DFT results

PET-OMAD-S (machine-learned potential) gives BePbAs2 in R3m, no. 160 (uniaxial strain ∥ [11-20]: -1.2%) a strain energy Es of 0.860 meV atom⁻¹ and a uniaxial stress σ (positive in tension) of -0.983 GPa.

PBE+D4 gives a nanosheet of Bi2Te3 a valence band maximum below the vacuum level of 5.4 eV.

Experiment gives MoP (P-6m2) a volume of 14.35 Å³/atom (diffraction). DFT-PBEsol gives MoP in P-6m2, no. 187 a volume per atom of 14 Å3/atom.

WC gives MnBr2 in C2/m, no. 12 (pressurized to 3 GPa) a net magnetization of 0.0 μ_B/atom.

In experiments on ZrO2 (monoclinic, P21/c), the smallest direct gap is 5.3 eV (electron energy loss spectroscopy). HSE06@PBE predicts that rutile-type ZrO2 in P42/mnm, no. 136 has a calculated lowest direct band-gap energy E_dir of 5.683 eV.

PBE0@PBE gives Si2CN4 in Aea2, no. 41 a calculated electronic band gap of 6.5 eV.

Experimentally, LiAsSe2 (Cc) has a volume of 21.74 Å³/atom (100 K, diffraction). PBE+D2 predicts that LiAsSe2 in P4/mmm, no. 123 has a volume per atom of 19 Å3/atom.

DFT (LDA) gives AgS in C2/c, no. 15 a mass density of 6.423 g/cm3, a nearest-neighbor distance averaged over all atoms of 2.401 Å, a length of lattice vector a of 6.060 Å, a b lattice parameter of 4.055 Å, a c of 6.166 Å and an interaxial angle β in the conventional cell of 107.2 degrees.

DFT (r2SCAN) gives Na3BiO4 in I-42m, no. 121 an elastic stiffness c33 of 53.92 GPa, an elastic stiffness c44 of 25.00 GPa, a Poisson's ratio νH in the Hill approximation of 0.363, a polycrystalline longitudinal sound velocity of 3.902 km/s, a speed of sound (shear waves, polycrystal) of 1.811 km/s and a Debye temperature derived from elastic moduli of 237.0 K.

DFT-PBE gives GaAlAsSb in R3m, no. 160 a lowest zone-centre optic mode frequency (negative when imaginary) of 55.86 cm⁻¹.

GW (G0W0 from PBE) predicts that HfSSe in C2/m, no. 12 (shear strain of +2.4% between the [010] and [100] directions) has a calculated lowest direct band-gap energy E_dir of 1.101 eV.

DFT (LDA) gives Li in Im-3m a D(E) averaged from about 0.2 eV below to about 0.2 eV above EF of 0.485 states/eV per atom and an avg. Fermi velocity vF of 8.150 10⁵ m/s.

DFT-PBEsol predicts that Fe2RhCo in Cmmm, no. 65 has a D(E) averaged from about 0.2 eV below to about 0.2 eV above EF of 0.950 states/eV per atom, a spin polarization near EF of -61.60 % and a maximum local spin moment of 2.894 μ_B.

DFT-PBE predicts that dhcp Ag (P63/mmc before relaxation) has a D(E) averaged from about 0.2 eV below to about 0.2 eV above EF of 0.263 states/eV per atom.

DFT-PBE predicts that InGa2AlO6 in R3 (-0.5% biaxial strain in the (0001) plane) has an electron band mass of 0.23 m_e.

optB88-vdW predicts that Ca2MoFeSi2 in P-4m2, no. 115 (pressurized to 6 GPa) has a D(E) averaged from about 0.2 eV below to about 0.2 eV above EF of 0.703 states/eV per atom, a spin polarization near EF of 27.13 % and a maximum local spin moment of 1.988 μ_B.